First-principles data

Calculations on InAl₃BAs₅ (space group R3m) with DFT-r2SCAN yield a volume of 22.2 Å³/atom. With DFT (LDA), we obtain for Ga4NSb3 (space group Pmm2) a density of states within about 0.2 eV of the Fermi level of 0.112 states/eV per atom. In experiments on unstrained Ti3Pt (Pm-3n), the volume is 15.91 Å³/atom (diffraction). With MS-B86bl, we obtain for A15 Ti₃Pt (-1% biaxial strain in the (111) plane) a volume of 15.7 Å³/atom. Calculations on Y6Sb3AsSe2 (space group C2) with DFT-r2SCAN yield a density of states within about 0.4 eV of the Fermi level of 0.305 states/eV per atom, a highest zone-centre vibration of the computed cell of 205.0 cm⁻¹ and an energy of mixing from Y3Sb2Se and Y3As2Se in the Immm structure of 10.37 meV/atom. With DFT-PBEsol, we obtain for mercury chloride (HgCl₃) (space group C2) (remark: without LO-TO splitting) a highest zone-center phonon frequency of 270 cm-1. Calculations on Ag₂In intermetallic (space group Pmmn) with r2SCAN+rVV10 yield a density of states within about 0.2 eV of the Fermi level of 0.246 states/eV per atom. Calculations on EuAl2GaSi (space group I4mm) with DFT-PBEsol yield a formation energy of -0.42 eV/atom. With DFT-r2SCAN, we obtain for CaTaNO₂ (space group I4/mcm) a hole mass (harmonic mean over directions) of 0.395 m_e. Calculations on gold indium telluride (AuInTe₂) (space group R3m) with DFT-HSE06 yield a density of states within about 0.2 eV of the Fermi level of 0.126 states/eV per atom. Calculations on Ta₈Ag intermetallic (space group I4/mmm) with DFT-PBEsol yield a bulk modulus of 201 GPa. With r2SCAN+SOC, we obtain for BaAuSn (space group P63/mmc) a volume of 31.9 Å³/atom. Calculations on HfCr2SiC4 (space group P3m1) with DFT-HSE06 yield a formation energy of 0.49 eV/atom. Calculations on Hg₃S₂Se (space group Pmn2₁) with DFT-r2SCAN (remark: without LO-TO splitting) yield a highest zone-center phonon frequency of 267 cm-1. Calculations on ZnSiSe3 (space group R-3) with HSE06+D3(BJ) yield a volume of 20.1 Å³/atom. Calculations on TiAg intermetallic (space group Pmma) with DFT-HSE06 yield a net magnetic moment of 0.75 μB/atom. With DFT-r2SCAN, we obtain for TaNb5S6 (space group P-31m) (+3% biaxial strain in the (0001) plane) (remark: doubtful) an energy relative to the unstrained cell of 24.15 meV/atom. With DFT-r2SCAN, we obtain for francium potassium bromide (FrK₃Br₄) (space group Cmmm) (on the lattice of FrRb3Br4) (remark: without LO-TO splitting) a highest zone-center phonon frequency of 112 cm-1. With DFT-HSE06, we obtain for magnesium cadmium zinc selenide (Mg₂CdZnSe₄) (space group Cm) (-0.8% biaxial strain in the (001) plane) a calculated smallest direct gap of 2.599 eV. With HISS, we obtain for gold silver bromide (AuAgBr₆) (space group R3̄) a calculated smallest direct gap of 1.507 eV and a hole mass (harmonic mean over directions) of 1.526 m_e. With SOGGA, we obtain for magnesium zinc hafnium oxide (Mg₃Zn₃HfO₈) (space group C2/m) (remark: doubtful) a hole mass (harmonic mean over directions) of 0.833 m_e. With DFT-PBEsol, we obtain for potassium indium chloride (KInCl₃) (space group R3) (+1% biaxial strain in the (0001) plane, other dimensions held) a static dielectric constant of 10.5. With PET-OMat-S (machine-learned potential), we obtain for zirconium tantalum carbide (Zr₂TaC₃) (space group P3̄m1) a volume of 12.4 Å³/atom. Calculations on BeO (space group F-43m) (-3% biaxial strain in the (001) plane) with WC yield an energy relative to the unstrained cell of 14.99 meV/atom and a mean in-plane stress, positive in tension of -11.91 GPa. Calculations on CdHg₂ZnTe₂S₂ (space group Amm2) with DFT-HSE06 yield an energy of mixing from CdHg2ZnTe4 and CdHg2ZnS4 in the Amm2 structure of 44.15 meV/atom. With DFT-HSE06, we obtain for BeHgMnTe3 (space group Imm2) (remark: not the ground state) a volume of 29.8 Å³/atom. With rVV10, we obtain for hafnium molybdenum titanium sulfide (HfMoTi₂S₈) (space group P3m1) a calculated band gap of 0.00 eV. With DFT-HSE06, we obtain for vanadium molybdenum oxide (V₂MoO₈) (space group Cmm2) (+2% biaxial strain in the (001) plane) a calculated band gap of 1.98 eV. Calculations on TiTaCSi (space group Pmm2) with DFT-HSE06 yield a density of states within about 0.2 eV of the Fermi level of 0.353 states/eV per atom. Calculations on tantalum titanium boride (TaTiB₄) (space group Pmmm) (1 + 1 superlattice) with HSE12s yield a calculated band gap of 0.00 eV. With DFT (LDA), we obtain for hexagonal-diamond germanium (space group P6₃/mmc) (+1% uniaxial strain along [1-100]) a lowest optical phonon at the zone centre (negative if imaginary) of 48.73 cm⁻¹. With DFT-r2SCAN, we obtain for KNaAg₂C₄N₄ (space group P2/m) (at 2 GPa) a lowest optical phonon at the zone centre (negative if imaginary) of 29.55 cm⁻¹. Calculations on Hf3TiC4 (space group Pm-3m) with DFT-HSE06 yield a formation energy of -0.99 eV/atom.